Calculated properties

| Crystal | Space group | System | Functional | Remark | Result | experimental value |
|---|---|---|---|---|---|---|
| SrPb2O2I2 | C2/m, No. 12 | (001) biaxial strain, ε = +2% | rVV10 | - | average volume per atom 29.5 Å3/atom | - |
| MgPtPd2 | P4/mmm, No. 123 | - | RPA@r2SCAN | - | enthalpy of formation -0.54 eV per atom | - |
| Na3Ca3AsSb2 | P-62m, No. 189 | - | DFT-PBEsol | - | enthalpy of formation -0.80 eV per atom | - |
| InAl4SbAs4 | R3m, No. 160 | - | DFT-PBEsol | - | calculated electronic band gap 0.54 eV | - |
| Ge2BiSbTe5 | Cm | - | DFT-PBEsol | - | lowest q = 0 optical phonon frequency ν_opt (minus sign if imaginary) -43.18 1/cm | - |
| CaPbCdO2Cl2 | Cm, No. 8 | - | DFT-r2SCAN | - | static relative permittivity 13.5 | - |
| K2HfF4BrCl | Cm, No. 8 | under 3 GPa pressure | DFT-PBEsol | - | calculated direct gap E_g,dir 5.139 eV | - |
| In2CdF4 | I4/mmm, No. 139 | - | rVV10 | - | elastic constant C13 18.67 GPa; elastic constant C33 38.72 GPa; elastic constant C44 17.38 GPa; Poisson's ratio (Hill) 0.273 | - |
| HfIr3 | Pm-3m | - | DFT-PBEsol | - | average volume per atom 15.1 Å3/atom | volume 15.13 Å³/atom (diffraction) |
| CsTlK2I4 | P2/m, No. 10 | - | WC | - | calculated direct gap E_g,dir 3.426 eV | - |
| SnSbO2I | I4mm, No. 107 | - | DFT-PBEsol | - | arithmetic mean of the Voigt and Reuss shear moduli 28.68 GPa; aggregate Young's modulus Y (VRH) 72.38 GPa; elastic constant C11 112.7 GPa; elastic constant C12 65.75 GPa; elastic constant C13 31.17 GPa | - |
| Ba3Ga3Ge2SbO14 | P321, No. 150 | - | DFT-r2SCAN | - | calculated electronic band gap 3.88 eV | - |
| B3N2P | I-4m2, No. 119 | (110) biaxial strain, ε = -1.5% | GFN1-xTB (tight binding) | - | average volume per atom 7.6 Å3/atom | - |
| CdHg5S4Te2 | P3m1, No. 156 | +3% [11-20] uniaxial strain | HISS | - | average volume per atom 28.5 Å3/atom | - |
| Mg3HgO4 | P3m1, No. 156 | - | rMS-RPBEl | - | average volume per atom 13.6 Å3/atom | - |
| Rb2Zn2OSe2 | C2/m, No. 12 | -1% [100] uniaxial strain | PET-OMat-S+D3(BJ) (machine-learned potential) | - | energy difference ΔE with respect to the unstrained lattice 0.619 meV per atom; uniaxial stress (+ tensile, − compressive) -0.842 GPa | - |
| TiPtCuZn | I-4m2, No. 119 | - | DFT (LDA) | - | near-Fermi-level density of states (DOS, window half-width ≈ 0.2 eV) 0.767 states/eV per atom; Fermi velocity averaged over the Fermi surface 3.094 10⁵ m/s | - |
| Mg2Cd3STe4 | R3m, No. 160 | - | DFT-PBEsol | without LO-TO splitting | highest-frequency Γ mode without LO–TO splitting 290 1/cm | - |
| MgSn5 | P-62m, No. 189 | - | DFT-PBEsol | - | ρλ along the c-axis 9.139 10⁻¹⁶ Ω m² | - |
| NaPt2Se3 | R-3m, No. 166 | - | evGW0@r2SCAN | - | calculated electronic band gap 1.56 eV | - |
| ZrNi3B | Pm-3m, No. 221 | - | rSCAN | - | near-Fermi-level density of states (DOS, window half-width ≈ 0.2 eV) 0.877 states/eV per atom | - |
| Ba3STe2 | P-3m1 | - | DFT-PBEsol | - | arithmetic mean of the Voigt and Reuss shear moduli 19.90 GPa; aggregate Young's modulus Y (VRH) 50.43 GPa; elastic constant C11 60.32 GPa; elastic constant C12 20.37 GPa; elastic constant C13 27.42 GPa | - |
| Sr2Ir2AlSi | P4mm, No. 99 | (001) biaxial strain, ε = -1.5% | DFT-r2SCAN | - | lattice strain perpendicular to the (001) planes 2.810 % | - |
| SnSi3 | P3m1, No. 156 | -3% [0001] uniaxial strain | DFT-PBEsol | without LO-TO splitting | highest-frequency Γ mode without LO–TO splitting 476 1/cm | - |
| tetragonal barium metatitanate | - | (110) biaxial strain, ε = -0.8% | SOGGA | - | lowest q = 0 optical phonon frequency ν_opt (minus sign if imaginary) -102.8 1/cm; ε_∞ (isotropic average) 6.488; polarization-averaged long-wavelength refractive index 2.547 | unstrained BaTiO3 (perovskite, P4mm): refractive index 2.4; unstrained BaTiO3 (tetragonal perovskite, P4mm): electronic permittivity 5.3 (single crystal, ellipsometry) |
| ScHfAl | P4/nmm, No. 129 | - | SOGGA | - | average volume per atom 21.3 Å3/atom | - |
| TiRhAl | P6_3/mmc, No. 194 | - | MACE-MPA-0 (machine-learned potential) | - | incompressibility 158 GPa | - |
| K2AuCuS2 | C2/m, No. 12 | - | r2SCAN+D3(BJ) | without LO-TO splitting | highest-frequency Γ mode without LO–TO splitting 402 1/cm | - |
| HfNb2TaC4 | Pmm2, No. 25 | - | PBEsol+DMFT | - | largest paramagnetic-state d-shell local moment at long times 0.074 μB; maximum equal-time d-shell moment 1.655 μB; quasiparticle mass renormalisation 1.035 | - |
| NbAl5 | Amm2, No. 38 | - | PET-OMAD-S (machine-learned potential) | without LO-TO splitting | highest-frequency Γ mode without LO–TO splitting 368 1/cm | - |
| Sn2GeSi9 | P3m1, No. 156 | -1.2% [0001] uniaxial strain | GFN1-xTB (tight binding) | - | average volume per atom 23.4 Å3/atom | - |
| CaCd2As2 | P-3m1, No. 164 | - | DFT-PBEsol | - | elastic constant C33 87.47 GPa; elastic constant C44 28.28 GPa; Poisson's ratio (Hill) 0.262; polycrystalline longitudinal sound velocity 4.104 km/s; shear sound speed (polycrystalline) 2.331 km/s; Debye characteristic temperature from elastic data 269.4 K | - |